First-principles data

| compound | symmetry | case | method | remark | result | measured |
|---|---|---|---|---|---|---|
| RbCuThS3 | Cmcm | at 300 K | r2SCAN+rVV10 | - | cubic anharmonicity of the forces at classical thermal amplitudes as a percentage of the harmonic term 21; percent of heat-carrying phonon scattering due to four-phonon processes 17; off-diagonal contribution to lattice thermal conductivity in percent 7 | - |
| Mg3SbN | Pm-3m | at 600 K | r2SCAN | - | frequency below which phonons contribute 50% of κ_L in 100 nm grains 108 1/cm; frequency below which phonons contribute 90% of κ_L in 100 nm grains 301 1/cm | - |
| Cu2HgSnTe3S | Cm | holes | r2SCAN with spin–orbit coupling | The undoped crystal's own electrons and holes change the coefficient by 10 μV/K or more up to 10²⁰ per cm³ at 300 K, up to 10²⁰ at 600 K and up to 10²⁰ at 900 K, and the second set's often at heavier doping and lower temperature too. Those values, of which some even have their sign reversed, hang on the overlap, and on giving electrons and holes the same relaxation time. r2SCAN can close a real gap. HSE06 gives these bands a gap of 0.25 eV | largest ratio of power factor to scattering time at 600 K with a thermopower of at least 100 μV/K in magnitude 20 ×10¹⁰ W/(m K² s) | - |
| Sn3(P2O7)2 | P2_1/c | - | r2SCAN | - | energy above the convex hull 34 meV per atom; atomization energy per atom 5.12 eV/atom; theoretical density 3.85 g/cc; formation enthalpy with spin-orbit coupling -2.107 eV/atom | - |
| MgMnO3 ilmenite | - | absolute temperature 300 K | r2SCAN+U | - | frequency below which phonons contribute 50% of κ_L in 100 nm grains 152 1/cm; frequency below which phonons contribute 90% of κ_L in 100 nm grains 328 1/cm | - |
| NbS2F2 | P-1 | - | r2SCAN and r2SCAN+rVV10 | - | optical dielectric constant 4.49; ionic contribution to the dielectric constant 1.95; RI 2.12; optical anisotropy Δn 0.187; below-gap reflectance 0.129; electronic contribution to the polarizability 10.6 Å³ per formula unit | - |
| SiSe2 | P2_1/c | - | r2SCAN+rVV10 | - | root-mean-square displacement of Si along one axis at 0 K 0.051 Å; root-mean-square displacement of Se along one axis at 0 K 0.049 Å | - |
| ZnAlON | Pca21 | electrons | r2SCAN with spin–orbit coupling | - | (S²σ/τ)_max at room temperature 2.3 ×10¹⁰ W/(m K² s); (S²σ/τ)_max at T = 600 K 6.3 ×10¹⁰ W/(m K² s); (S²σ/τ)_max at T = 900 K 11 ×10¹⁰ W/(m K² s) | - |
| CuFeAsO6 | C2/c | absolute temperature 300 K | r2SCAN+U | - | cubic anharmonicity of the forces at classical thermal amplitudes as a percentage of the harmonic term 13; percent of heat-carrying phonon scattering due to four-phonon processes 8; off-diagonal contribution to lattice thermal conductivity in percent 3 | - |
| Li2GeF6 | P42/mnm | electrons | HSE06 with spin–orbit coupling | - | Seebeck coefficient at room temperature and a carrier concentration of 1e+18 cm⁻³ -467 μV/K; Seebeck coefficient at room temperature and a carrier concentration of 1e+19 cm⁻³ -272 μV/K; Seebeck coefficient at room temperature and a carrier concentration of 1e+20 cm⁻³ -103 μV/K; Seebeck coefficient at room temperature and a carrier concentration of 1e+21 cm⁻³ -25 μV/K | - |
| Sc2O3 | R-3c | - | r2SCAN | without LO-TO splitting | highest phonon wavenumber at q = 0 (without LO–TO splitting) 649 1/cm | Sc2O3 (Ia-3): highest zone-centre phonon = 669 cm⁻¹ (powder, Raman) |
| Ba5ZrN4F2 | Amm2 | - | HSE06 with spin–orbit coupling | - | Seebeck coefficient along a at zero doping and T = 900 K -858 μV/K; b-axis Seebeck coefficient α_b (undoped, T = 900 K) -436 μV/K; Seebeck coefficient S_c of the undoped material at 900 K 18 μV/K | - |
| Sr2SiSe2S2 | P2_1/m | free carriers (electrons) | HSE06 with spin–orbit coupling | - | Seebeck coefficient at 600 K and a carrier concentration of 1e+18 cm⁻³ -570 μV/K; Seebeck coefficient at 600 K and a carrier concentration of 1e+19 cm⁻³ -373 μV/K; Seebeck coefficient at 600 K and a carrier concentration of 1e+20 cm⁻³ -190 μV/K; Seebeck coefficient at 600 K and a carrier concentration of 1e+21 cm⁻³ -72 μV/K | - |
| La2Pd2O5 | P4_2/m | holes | r2SCAN with spin–orbit coupling | The undoped crystal's own electrons and holes change the coefficient by 10 μV/K or more up to 10¹⁸ per cm³ at 900 K, and the second set's often at heavier doping and lower temperature too. Those values hang on the gap, and on giving electrons and holes the same relaxation time. r2SCAN usually makes a gap too narrow. HSE06 gives these bands a gap of 2.84 eV; The holes are so heavy that they may hop rather than move in bands, which the calculation assumes | Seebeck coefficient at room temperature and a carrier concentration of 1e+18 cm⁻³ 713 μV/K; Seebeck coefficient at room temperature and a carrier concentration of 1e+19 cm⁻³ 515 μV/K; Seebeck coefficient at room temperature and a carrier concentration of 1e+20 cm⁻³ 316 μV/K; Seebeck coefficient at room temperature and a carrier concentration of 1e+21 cm⁻³ 117 μV/K | - |
| RbGdSe2 | R-3m | - | r2SCAN+rVV10 | - | vibrational Helmholtz energy A_vib at 50 K 20 meV per atom; vibrational Helmholtz energy A_vib at 100 K 13 meV per atom; vibrational Helmholtz energy A_vib at 200 K -14 meV per atom; vibrational Helmholtz energy A_vib at 298 K -53 meV per atom; vibrational Helmholtz energy A_vib at 600 K -216 meV per atom; vibrational Helmholtz energy A_vib at 1000 K -492 meV per atom | - |
| SrCa3Ge2 | Pmc2_1 | absolute temperature 300 K | r2SCAN | - | frequency below which phonons contribute 50% of κ_L in 100 nm grains 52 1/cm; frequency below which phonons contribute 90% of κ_L in 100 nm grains 133 1/cm | - |
| BaSbO2Cl | Cmcm | - | r2SCAN | - | static ε_r 10.4 | - |
| MnGeSe3 | R-3 | - | r2SCAN+rVV10 | without LO-TO splitting | highest phonon wavenumber at q = 0 (without LO–TO splitting) 304 1/cm | - |
| SnGe3Te4 | Pmmm | - | r2SCAN+rVV10 | - | B_0 53 GPa | SnGe3Te4 (alloy, R3m): bulk modulus = 34 GPa (resonant ultrasound spectroscopy at room temperature) |
| MgTiSiO5 | Cc | - | r2SCAN | - | mean phonon frequency ⟨ω⟩ for Mg atoms 286 1/cm; mean phonon frequency ⟨ω⟩ for Ti atoms 313 1/cm; mean phonon frequency ⟨ω⟩ for Si atoms 587 1/cm; mean phonon frequency ⟨ω⟩ for O atoms 483 1/cm | - |
| BaY2F8 | P4/mmm | at 300 K | r2SCAN | - | lattice thermal conductivity along the a axis within a single 100 nm grain 3.8 W/m-K; lattice thermal conductivity along the b axis within a single 100 nm grain 3.8 W/m-K; lattice thermal conductivity along the c axis within a single 100 nm grain 2.4 W/m-K | - |
| Ba3In2O6 | I4/mmm | holes | HSE06 with spin–orbit coupling | - | (S²σ/τ)_max at room temperature 10 ×10¹⁰ W/(m K² s); (S²σ/τ)_max at T = 600 K 23 ×10¹⁰ W/(m K² s); (S²σ/τ)_max at T = 900 K 35 ×10¹⁰ W/(m K² s) | - |
| Li7TaO6 | R3 | - | r2SCAN | - | Fröhlich coupling constant α_h 4.4; electron Fröhlich coupling constant 6.1 | - |
| Co5AlO8 | R-3m | at 600 K | r2SCAN+U | - | cubic anharmonicity of the forces at classical thermal amplitudes as a percentage of the harmonic term 19; percent of heat-carrying phonon scattering due to four-phonon processes 5; off-diagonal contribution to lattice thermal conductivity in percent 2 | - |
| MgScCrS4 | Imma | absolute temperature 600 K | r2SCAN | - | phonon frequency below which 50% of the heat is carried 54 1/cm; phonon frequency below which 90% of the heat is carried 150 1/cm | - |
| thortveitite-type Ca2As2O7 | - | free carriers (electrons) | HSE06 with spin–orbit coupling | - | Seebeck coefficient at 900 K and a carrier concentration of 1e+18 cm⁻³ -552 μV/K; Seebeck coefficient at 900 K and a carrier concentration of 1e+19 cm⁻³ -355 μV/K; Seebeck coefficient at 900 K and a carrier concentration of 1e+20 cm⁻³ -171 μV/K | - |
| LuBiO2 | R-3m | - | r2SCAN | - | mean Lu on-site force constant 211 N/m; mean Bi on-site force constant 80 N/m; mean O on-site force constant 142 N/m | - |
| CaBi2FeO6 | R3 | - | r2SCAN+U | without LO-TO splitting | highest phonon wavenumber at q = 0 (without LO–TO splitting) 559 1/cm | - |
| BaGa2B2O7 | Cmcm | - | r2SCAN | - | position of the strongest Raman peak 455 1/cm; integrated intensity of the strongest Raman line as a percentage of the total 33; Raman efficiency (strongest line) 61 ×10⁻⁹ per cm per sr; total Raman scattering efficiency S 190 ×10⁻⁹ per cm per sr; ⟨ε_∞⟩ 3.04 | - |
| CsK(ClO4)2 | R-3m | - | r2SCAN | - | mean Cs on-site force constant 26 N/m; mean K on-site force constant 39 N/m; mean Cl on-site force constant 1325 N/m; mean O on-site force constant 345 N/m | - |
| SrLaCuGaO5 | Cm | at 300 K | r2SCAN | - | cubic anharmonicity of the forces at classical thermal amplitudes as a percentage of the harmonic term 19; percent of heat-carrying phonon scattering due to four-phonon processes 11; off-diagonal contribution to lattice thermal conductivity in percent 23 | - |
| SrLa2Te4 | I-42d | absolute temperature 300 K | r2SCAN+rVV10 | - | frequency below which phonons contribute 50% of κ_L in 100 nm grains 50 1/cm; frequency below which phonons contribute 90% of κ_L in 100 nm grains 110 1/cm | - |